First-principles data

With hybrid DFT (HSE06), we obtain for pyrochlore Mn2Gd2O7 a computed E_g of 2.48 eV.
Calculations on SnHfS3 (Pnma, orthorhombic) (start: r²SCAN) with GW (G0W0 from r2SCAN) yield a computed E_g of 1.69 eV.
With hybrid DFT (HSE06), we obtain for Y6Bi17WO36 (P1) a computed E_g of 1.14 eV.
Calculations on strontium gallium tantalate (I4/m, tetragonal) with DD-r2SCANH with spin-orbit coupling yield a computed E_g of 6.60 eV.
Calculations on MgCu2GeTe4 (I-42m, tetragonal) with HSEsol yield a computed E_g of 0.96 eV.
Calculations on V16PSe15 (Cm) with hybrid DFT (HSE06) yield a computed E_g of 0.44 eV.
Calculations on K2CaSe2O6 (R-3m, rhombohedral) with hybrid DFT (HSE06) yield a computed E_g of 5.79 eV.
Calculations on calcium titanium silicate (C2/c, monoclinic) with hybrid DFT (HSE06) yield a computed E_g of 4.69 eV.
With hybrid DFT (HSE06), we obtain for pentafluorophenylsilver (P-1, triclinic) a computed E_g of 4.09 eV.
With hybrid DFT (HSE06), we obtain for BeZn3Se4 (P-43m, cubic) a computed E_g of 2.99 eV.
With hybrid DFT (HSE06), we obtain for HgCu2SiTe2Se2 (Fmm2, orthorhombic) a computed E_g of 0.73 eV.
With HSE06+D3, we obtain for NaInO2 (R-3m) a computed E_g of 3.80 eV. Experiment gives it a band gap of 3.9 eV (rhombohedral delafossite, powder, diffuse reflectance spectroscopy).
With DFT (r2SCAN), we obtain for AcSi2 (I41/amd, tetragonal) a computed E_g of 0.00 eV.
Calculations on Na3SbSe3 (P213, cubic) with hybrid DFT (HSE06) yield a computed E_g of 2.71 eV.
With hybrid DFT (HSE06), we obtain for Ga2SiTe (P-4m2, tetragonal) a computed E_g of 0.80 eV.
With r2SCAN+rVV10, we obtain for Ti2CaBaO6 (Amm2, orthorhombic) a computed E_g of 2.48 eV.